DFT-PBEsol gives orthorhombic HfSnO4 in #18 an average electron effective mass of 0.37 mₑ. vdW-DF-C09 gives monoclinic GeSiO4(001) surface in #4 (14.1 Å thick film) (remark: doubtful: it includes the strain energy of another functional's geometry) a γ_surf of 1.6 J/m2. When bulk TaSSe (phase not stated) is measured, the band gap is 0 eV (a metal, no gap). rev-vdW-DF2 predicts that a nanosheet of monoclinic TaSSe in #11 (5 layers thick) has a calculated band-gap energy of 0.0 eV. PET-MAD-S 1.6 (machine-learned potential) gives a Cl atom occupying a Br lattice site in a sheet of Y2C2IBr (1-in-4 replacement) a substitution energy E_sub of -0.4 eV. WC gives hexagonal LuScOs4 in #186 (remark: doubtful: it includes the strain energy of another functional's geometry) a formation energy of -0.3 eV per atom. In experiments on InGa3N4 (alloy, P63mc), the band gap is 2.55 eV (film, 105 nm, 295 K, optical transmission). HSE06@PBE predicts that trigonal InGa3N4 in #156 has a calculated band-gap energy of 1.9 eV. DFT (r2SCAN) predicts that C substituting for N in InBNSb in R3m (1 in 7) has a substitution energy E_sub of 1.1 eV. RPBE gives the (010) surface of Cs2ZrPAs in Immm (5.3 Å film) (remark: doubtful: it includes the strain energy of another functional's geometry) a γ_surf of 0.2 J/m2.